Calculated properties

When a (110) slab of TaRuCoGa (F-43m) (8.5 Å thick layer) is calculated with AM05, the calculated band gap is 0.0 eV. We ran r2SCAN+SOC on a (010) slab of Hf2Mo3Si4 (P21/c) (13.4 Å thick layer) and found that its calculated band gap is 0.0 eV. We ran DFT (r2SCAN) on a (110) slab of LaYRuPd (F-43m) (7.4 Å thick layer) and found that its calculated band gap is 0.0 eV. When a (100) slab of Tl2HgSnTe4 (I-42m) (16.8 Å thick layer) is calculated with r2SCAN+rVV10, the calculated band gap is 0.8 eV. We ran DFT (LDA) on the (001) surface of Ca3VN3 (Cmcm) (10.0 Å film) and found that its calculated band gap is 0.6 eV. We ran hybrid DFT (HSE06) on a (100) slab of CaBe2Ge2-type SrPd2Sb2 (6.9 Å thick layer) and found that its calculated band gap is 0.0 eV. Experimentally, bulk SrPd2Sb2 (CaBe2Ge2 type, P4/nmm) has a band gap of 0 eV (a metal, no gap). When the (110) surface of PbSnO3 (C2/m) (12.7 Å film) is calculated with hybrid DFT (HSE06), the calculated band gap is 3.1 eV. In experiments on bulk PbSnO3 (Fd-3m), the band gap is 2.8 eV (powder, UV-vis diffuse reflectance). We ran HSE06+D3(BJ) on an isolated sheet of 1T-TaTe2 (P-3m1) (number of layers: 2) and found that its calculated band gap is 0.0 eV. In experiments on bulk TaTe2 (C2/m), the band gap is 0 eV (metallic, no gap). We ran hybrid DFT (HSE06) on a (101) slab of ZrPd5Zn4 (P4/mmm) (11.8 Å thick layer) and found that its calculated band gap is 0.0 eV. We ran DFT (LDA) on the (101) surface of Au8Al (I4/mmm) (7.2 Å film) and found that its calculated band gap is 0.0 eV. We ran vdW-DF3-opt2 on a (110) slab of Ca3AgIn2 (P4/mmm) (5.2 Å thick layer) and found that its calculated band gap is 0.0 eV. We ran HSEsol on a film with its surfaces parallel to the (11-20) planes of Rb4BeP2 (ca. 9 Å thick, in the ordered crystal's own setting) and found that its calculated band gap is 0.8 eV. We ran optB86b-vdW on a film with its surfaces parallel to the (101) planes of W2Mo (approx. thickness: 12 Å, orientation: {310} (parent cubic basis), substitution: Cr for outermost W) and found that its calculated band gap is 0.0 eV. When AgSbS2 (Pnma) is calculated with LAK, the calculated band gap is 1.7 eV. Measurements on AgSbS2 (miargyrite, monoclinic, Cc) find a band gap of 1.72 eV (powder, diffuse reflectance spectroscopy). We ran HISS on a (101) slab of Sc3Ni2Ga (P4/mmm) (12.0 Å thick layer) and found that its calculated band gap is 0.0 eV. We ran DFT-PBEsol on a film with its surfaces parallel to the (100) planes of PdCuGa (roughly 8 Å in thickness, outermost Cu sites occupied by Pt) and found that its calculated band gap is 0.0 eV.